marcasite ruthenium diphosphide(101)
functional: r²SCAN+rVV10
E_surf: 1.91 J m-2

NbN (niobium mononitride) [Fm-3m]
functional: r2SCAN meta-GGA
magnetization M: 0.00 μ_B/atom

PdCu4 [P213]
functional: DFT (PBE)
formation energy from the elements: 0.01 eV/atom

CrB-type vanadium monoboride
functional: DFT (PBE)
volume per atom: 9.1 Å3/atom
observed: volume = 9.43 Å³/atom (diffraction)

H–Si–Si–NH2 surface dimer under +0.5% strain
functional: DFT (PBE)
strain plus steric repulsion energy: 0.06 eV per dimer
ionization energy: 4.06 eV

FeSi53(111) [F-43m], a different cut
functional: r2SCAN meta-GGA
E_surf: 1.45 J m-2

CaNi3Zn2(10-10) [P6/mmm]
functional: r2SCAN meta-GGA
r2SCAN E_act for surface dissociation of NH3 (gas-phase initial state): 0.00 eV
r²SCAN barrier height ΔE‡ for dissociating adsorbed NH3: 0.42 eV
transition-state (TS) energy for NH3 splitting at the r2SCAN level: -0.33 eV
r2SCAN molecular adsorption energy of NH3: -0.75 eV
final-state energy for NH3 dissociation onto adjacent sites (r2SCAN): -1.96 eV

RbBi2F7 [P-421m], without spin polarization
functional: r2SCAN meta-GGA
density: 6.02 g/cc
cohesive energy of the solid: 3.82 eV/atom